Q: What does AM05 give for Ti4CoAl7 (space group Imm2) (-4.5% biaxial strain in the (001) plane)?
A: The DOS within ~0.4 eV of EF is 0.546 states/eV per atom, the energy difference ΔE with respect to the unstrained lattice is 53.10 meV per atom and the mean in-plane stress (negative in compression) is -13.94 GPa.

Task: estimate the DFT-PBEsol result for Co2Al5 (space group P63/mmc) (+3% biaxial strain in the (0001) plane).
Answer: DOS within ~0.4 eV of EF 0.328 states/eV per atom, energy difference ΔE with respect to the unstrained lattice 21.49 meV per atom and mean in-plane stress (negative in compression) 8.114 GPa

Q: What does r2SCAN+D4 give for In3Te4 (space group No. 227)?
A: The DOS within ~0.4 eV of EF is 0.323 states/eV per atom.

Task: estimate the DFT-PBEsol result for ZrTi3Se8 (space group No. 115) ((100) biaxial strain, ε = -1%).
Answer: DOS within ~0.4 eV of EF 0.435 states/eV per atom, energy difference ΔE with respect to the unstrained lattice 2.126 meV per atom and mean in-plane stress (negative in compression) -1.395 GPa

Task: estimate the DFT-PBEsol result for Co8Si3Ge (space group No. 6) (AFM, alternating (010) planes).
Answer: DOS within ~0.4 eV of EF 1.035 states/eV per atom and energy difference ΔE relative to the calculation started from ferromagnetic (FM) order 4.13 meV per Co atom

Q: What does LAK give for Mg7V (space group No. 139) ((110) biaxial strain, ε = -2.4%)?
A: The DOS within ~0.4 eV of EF is 0.407 states/eV per atom and the highest spin magnetic moment among all atomic sites is 2.777 Bohr magnetons.

Task: estimate the DFT-PBE result for Ti8CN3 (space group P2/m).
Answer: DOS within ~0.4 eV of EF 0.550 states/eV per atom

Q: What does optB86b-vdW give for brunogeierite (GeFe2O4)?
A: The DOS within ~0.4 eV of EF is 0.467 states/eV per atom, the spin polarization near EF is -98.95 % and the highest spin magnetic moment among all atomic sites is 3.555 Bohr magnetons.
Experiment gives it an ordered moment of 4.05 μB (for Fe, the largest amplitude of a modulated moment, at 1.8 K, by neutron diffraction, on a powder).

Task: estimate the DFT (LDA) result for Zn3PBi (space group No. 47) (at 16 gigapascals).
Answer: DOS within ~0.4 eV of EF 0.212 states/eV per atom

Q: What does LAK give for Nb3TaO8 (space group C222) (remark: doubtful: the average over energy may be far from the value at the Fermi level itself, and can even change the other way)?
A: The DOS within ~0.4 eV of EF is 0.170 states/eV per atom.

Q: What does DFT-PBE give for NbWMo2Ge8 (space group Pmmm) (+2% uniaxial strain along [100])?
A: The DOS within ~0.4 eV of EF is 0.314 states/eV per atom, the energy difference ΔE with respect to the unstrained lattice is 3.871 meV per atom and the σ (uniaxial, tension positive) is 3.995 GPa.

Task: estimate the DFT-PBE result for WSeO6 (space group No. 51) (remark: doubtful).
Answer: DOS within ~0.4 eV of EF 0.377 states/eV per atom